Within GW (G0W0 from PBE), NbAlO₄ in Cmmm (+2.4% (010) biaxial strain, out-of-plane dimension fixed) is found to have a calculated smallest direct gap of 2.855 eV. Within GGA-PBE, K2NaAlF6 in Fm-3m (remark: doubtful) is found to have a reciprocal of the direction-averaged inverse hole effective mass of 4.041 m_0. ordered InTe₀.₅S₀.₅ in Ima2 was studied in GGA-PBEsol, where its average volume per atom equals 27.7 Å³/atom. NbLi₂AsO₆ in R3 was studied in GGA-PBE, where its formation energy per atom equals -1.95 eV/atom. NiHfSi in F4̄3m was studied in PET-OMat-S (machine-learned potential), where its average volume per atom equals 16.0 Å³/atom. VFe in Pm-3m was studied in LDA (remark: doubtful), where its stiffness matrix element C11 equals 307.4 GPa. Within TPSS, MoTaN₂ in P4/mmm (remark: doubtful: it includes the strain energy of another functional's geometry) is found to have a formation energy per atom of -0.51 eV/atom. rhombohedral TaBiBa₂O₆ (+0.8% equibiaxial strain in (101̄0)) was studied in HSE06@PBE (remark: doubtful: the cells may differ in a second way, such as a distortion that only some of them made, so their differences needn't come from the stated change), where its calculated smallest direct gap equals 3.611 eV. Experiment gives TaBiBa2O6 (R-3) a band gap of 3.2 eV (film, 40 nm, optical absorption). Within GGA-PBEsol, InAg in P6̄m2 (remark: without LO-TO splitting) is found to have a highest Γ-point phonon frequency of 158 1/cm. Within SevenNet-l3i5 (machine-learned potential), WNbMo2 in P2/m is found to have an average volume per atom of 16.5 Å³/atom. A two-dimensional (2D) nanosheet of MoTe₂ was studied in PET-MAD-S 1.6 (machine-learned potential) (remark: without LO-TO splitting), where its highest Γ-point phonon frequency equals 289 1/cm. Within revPBE, a two-dimensional (2D) nanosheet of GeBi₂Te₄ (ΔL/L0 = +1% along the in-plane direction orthogonal to a shortest lattice vector, other dimensions clamped) (remark: doubtful) is found to have an ionization energy of 4.62 eV. Within GGA-PBEsol, a two-dimensional (2D) nanosheet of FeVBr₆ (remark: not the ground state) is found to have a vacuum work function of 5.74 eV. ordered CsSnBr₁.₅I₁.₅ in Pmmm (+1.5% equibiaxial strain in (001)) was studied in LDA (remark: doubtful: the gap is so narrow that the bands may be crossed or inverted), where its calculated band gap Eg equals 0.06 eV. Measurements on unstrained CsSnBr1.5I1.5 (alloy, Pm-3m) find a band gap of 1.56 eV (diffuse reflectance). SnMgO2 in P4mm was studied in RPBE+D3, where its average volume per atom equals 17.0 Å³/atom. Ag₆AuPd in P4/mmm (-0.8% equibiaxial strain in (001)) was studied in LAK, where its density of states within about 0.2 eV of the Fermi energy equals 0.232 states/eV per atom. Within MACE-MPA-0 (machine-learned potential), ordered Ba₁.₅Sr₀.₅OBr₂ in Cm is found to have a formation energy per atom of -2.56 eV/atom. Cu2GaBS4 in I-4 was studied in GGA-PBEsol, where its formation energy per atom equals -0.51 eV/atom. Al₃As₂Sb in Pm was studied in MACE-MPA-0+D3(BJ) (machine-learned potential), where its average volume per atom equals 24.5 Å³/atom. ZrLi₄S₃O in Cmc2₁ was studied in RPBE, where its reciprocal of the direction-averaged inverse hole effective mass equals 1.236 m_0. Ta₃Hf₂O₁₀ in C2/m was studied in LAK, where its density of states within about 0.4 eV of the Fermi energy equals 0.464 states/eV per atom. Within rev-vdW-DF2, AlB₄N₄Sb in Cm is found to have an average volume per atom of 13.7 Å³/atom. Within rev-vdW-DF2, WMoSe3Te in P3m1 is found to have an average volume per atom of 22.3 Å³/atom. Within EAM (force field), Co2PtPd in P4/mmm is found to have a bulk modulus B of 210 GPa.